| compound | space group | case | method | remark | result | observed |
|---|---|---|---|---|---|---|
| cubic CuY intermetallic | Pm-3m, No. 221 | - | DFT-PBE | - | cell volume per atom 21.1 Å3/atom | - |
| ZrCu | P4/nmm | - | DFT-PBE | - | electronic density of states near the Fermi level (within about 0.2 eV) 0.587 states/eV per atom; Fermi velocity averaged over the Fermi surface 4.955 10⁵ m/s | - |
| zinc-blende BeS | F-43m | +3% uniaxial strain along [111] | DFT-PBEsol | - | bulk elastic modulus 90 GPa | unstrained BeS (F-43m): bulk modulus = 105 GPa |
| aluminum arsenide (AlAs) | - | -3.6% [110] uniaxial strain, lateral dimensions fixed | AM05 | doubtful | electron band mass 0.31 m₀ | unstrained AlAs (zincblende, F-43m): electron mass = 0.35 m_e (X minimum) |
| rocksalt PbS | - | - | DFT-PBEsol | - | computed band gap E<sub>g</sub> 0.20 eV | band gap = 0.41 eV (powder, diffuse reflectance) |
| hcp Mg | P63/mmc | - | PW91 | - | cell volume per atom 22.9 Å3/atom | volume = 23.24 Å³/atom (diffraction) |
| rocksalt SnSb | - | - | MS2 | - | electronic density of states near the Fermi level (within about 0.2 eV) 0.414 states/eV per atom; Fermi velocity averaged over the Fermi surface 14.04 10⁵ m/s | - |
| bcc Sn | - | - | DFT-PBEsol | - | electronic density of states near the Fermi level (within about 0.2 eV) 0.572 states/eV per atom; Fermi velocity averaged over the Fermi surface 14.93 10⁵ m/s; energy difference ΔE relative to the diamond-type (A4) structure 3.55 meV per atom | - |
| hexagonal AlCu intermetallic | P6<sub>3</sub>/mmc, No. 194 | - | rev-vdW-DF2 | - | cell volume per atom 13.5 Å3/atom | AlCu (C2/m): volume = 14.03 Å³/atom (diffraction) |
| zincblende CdS | F-43m, No. 216 | - | PET-OMAD-S (machine-learned potential) | - | average lattice thermal conductivity at 300 K 17.19 W m-1 K-1; κ<sub>l</sub>,avg (300 K, no isotope scattering) 18.14 W m-1 K-1 | CdS (phase not stated): thermal conductivity = 0.16 W/(cm K) (300 K, lattice part) |
| tetragonal Se1 Te1 Zn2 | P-4m2, No. 115 | uniaxial strain ε = +3% along [001] | DFT-PBEsol | - | length of lattice vector a 4.103 angstrom; lattice parameter c 6.017 angstrom; mass density 5.530 g cm⁻³; average nearest-neighbor distance 2.514 angstrom; d<sub>min</sub>(Se–first shell) 2.482 angstrom; longest Se bond length in the first coordination shell 2.482 angstrom | - |
| CaCN2 | R-3m | - | DFT-PBE | - | computed minimum direct energy gap 4.369 eV | - |
| indium phosphide (InP) | - | - | WC | - | m<sub>h</sub>* (harmonic average over directions) 0.131 m₀ | hole mass = 0.64 m_e (density-of-states) |
| B2 ScRu | Pm-3m | -1% biaxial strain in the (001) plane | DFT-PBEsol | - | electronic density of states near the Fermi level (within about 0.2 eV) 0.879 states/eV per atom; Fermi velocity averaged over the Fermi surface 5.376 10⁵ m/s; direction-averaged Drude plasma frequency 7.599 eV; Drude ħω_p (ab-plane component) 7.618 eV; free-carrier plasma energy in the c direction 7.562 eV; ⟨ρλ⟩ (orientational average) 6.222 10⁻¹⁶ Ω m² | - |
| orthorhombic C1 Si1 Ta2 | Pmm2, No. 25 | - | SCAN | - | electronic density of states near the Fermi level (within about 0.2 eV) 0.502 states/eV per atom; Fermi velocity averaged over the Fermi surface 3.544 10⁵ m/s | - |
| orthorhombic indium iodide (InI) | Cmcm, No. 63 | pressurized to 3 GPa | DFT-PBEsol | - | cell volume per atom 31.2 Å3/atom | InI (Cmcm) at ambient pressure: volume = 37.20 Å³/atom (diffraction) |
| fluorite-type AuGa<sub>2</sub> | - | pressurized to 10 GPa | DFT-r2SCAN | - | electronic density of states near the Fermi level (within about 0.2 eV) 0.276 states/eV per atom; Fermi velocity averaged over the Fermi surface 11.78 10⁵ m/s; direction-averaged Drude plasma frequency 8.167 eV; ⟨ρλ⟩ (orientational average) 9.924 10⁻¹⁶ Ω m² | - |
| Rb3AgBr4 | Pm-3m | - | DFT-PBEsol | - | ΔH<sub>f</sub> -1.38 eV atom⁻¹ | - |
| PdTe2 | P-3m1 | -3% uniaxial strain along [11-20] | PET-MAD-S 1.6 (machine-learned potential) | - | strain energy 4.972 meV per atom; stress along the uniaxial loading direction (positive for tension) -1.959 GPa | - |
| NbMo | Pm-3m | - | DFT-PBEsol | without LO-TO splitting | highest optical phonon frequency at Γ 258 cm⁻¹ | - |
| hexagonal WC | P-6m2, No. 187 | - | DFT-r2SCAN | - | electronic density of states near the Fermi level (within about 0.2 eV) 0.129 states/eV per atom; direction-averaged Drude plasma frequency 3.116 eV; Drude ħω_p (ab-plane component) 3.140 eV; free-carrier plasma energy in the c direction 3.069 eV; ⟨ρλ⟩ (orientational average) 28.39 10⁻¹⁶ Ω m²; resistivity–mean free path product in the basal plane 26.86 10⁻¹⁶ Ω m² | - |
| rhombohedral Al4C3 | R-3m | at 8 GPa | AM05 | - | cell volume per atom 11.0 Å3/atom | Al4C3 (R-3m) at ambient pressure: volume = 11.42 Å³/atom (diffraction) |
| TaMoN2 | Pmm2 | - | DFT-r2SCAN | - | mass density 12.13 g cm⁻³; average nearest-neighbor distance 2.193 angstrom; length of lattice vector a 2.862 angstrom; b-axis length 2.904 angstrom; lattice parameter c 5.022 angstrom; average distance from the Mo site to its 6 nearest neighbors 2.213 angstrom | - |
| WMoIrAg | Pmm2 | - | DFT-PBEsol | - | lowest ω<sub>opt</sub>(Γ) (< 0 if imaginary) 101.1 cm⁻¹; electron-phonon interaction constant lambda 0.592; conduction-electron mean free path at 300 K 4.465 nm | - |